{"formula": "C6F4I2", "sg": "P21/c", "case": "+1% (001) biaxial strain", "xc": "PET-MAD-S 1.6+D3(BJ) (machine-learned potential)", "total energy per atom referenced to zero strain [meV/atom]": 0.136, "mean in-plane stress σ∥ (positive = tensile) [GPa]": 0.098}
{"formula": "TaRu5Si4", "sg": "P4/mmm", "xc": "SOGGA", "volume per atom [Å³/atom]": 12.8}
{"formula": "Fe2Pd5", "sg": "C2/c", "xc": "r²SCAN", "net magnetization [μB/atom]": 1.17}
{"formula": "WRu6Si5", "sg": "Cmmm", "xc": "PET-OMat-S (machine-learned potential)", "frequency of the lowest Γ-point optical mode (negative values denote imaginary frequencies) [1/cm]": 44.25}
{"formula": "PdO2F2", "sg": "P-1", "case": "+2.4% (100) biaxial strain, out-of-plane dimension fixed", "xc": "rev-vdW-DF2", "total energy per atom referenced to zero strain [meV/atom]": 3.693, "mean in-plane stress σ∥ (positive = tensile) [GPa]": 2.601}
{"formula": "ZrMn4In", "sg": "F-43m", "case": "spins parallel", "xc": "GGA-PBEsol", "length of lattice vector a [Å]": 6.870, "mass density [g/cm^3]": 8.721, "mean distance to the closest neighbouring atom [Å]": 2.555}
{"formula": "CoFe", "sg": "P-3m1", "xc": "r²SCAN", "net magnetization [μB/atom]": 2.35, "experiment": "Fe0.5Co0.5 (Pm-3m): saturation moment per atom 2.42 μB (magnetization)"}
{"formula": "YCu2Sn2", "sg": "P4/nmm", "case": "-2% (001) biaxial strain", "xc": "r²SCAN", "volume per atom [Å³/atom]": 19.9}
{"formula": "Y4CNS2", "sg": "P2/m", "case": "-0.8% (001) biaxial strain", "xc": "GGA-PBEsol", "density of states within about 0.2 eV of the Fermi energy [states/eV per atom]": 0.211, "total energy per atom referenced to zero strain [meV/atom]": 1.791, "mean in-plane stress σ∥ (positive = tensile) [GPa]": -2.018}
{"formula": "ScAg5As", "sg": "P4/mmm", "case": "+2% (001) biaxial strain", "xc": "HSE", "volume per atom [Å³/atom]": 19.9}
{"formula": "ordered Cd0.5Hg0.5Te0.75S0.25", "sg": "P1", "case": "ε_[001] = -1%, uniaxial", "xc": "HSE", "theoretical smallest direct gap [eV]": 0.711, "total energy per atom referenced to zero strain [meV/atom]": 0.271, "uniaxial stress (tension positive) [GPa]": -0.251}
{"formula": "SrLuF5", "sg": "Immm", "xc": "GGA-PBEsol", "volume per atom [Å³/atom]": 19.0}
{"formula": "Ba2Ir2Al7Cd", "sg": "P2/m", "xc": "MS-B86bl", "remark": "doubtful: it includes the strain energy of another functional's geometry", "enthalpy of formation [eV per atom]": -0.43}
{"formula": "Cs4Se2TeS3", "sg": "Cc", "case": "P1 order with 38% unlike pairs", "xc": "HSE", "volume per atom [Å³/atom]": 39.3}
{"formula": "alpha-NbO2", "sg": "I41/a", "xc": "B1WC", "theoretical energy band gap [eV]": 1.51, "experiment": "band gap 0.88 eV"}
{"formula": "Ta2HfSiC4", "sg": "P3m1", "xc": "PET-OMat-S (machine-learned potential)", "enthalpy of formation [eV per atom]": -0.06}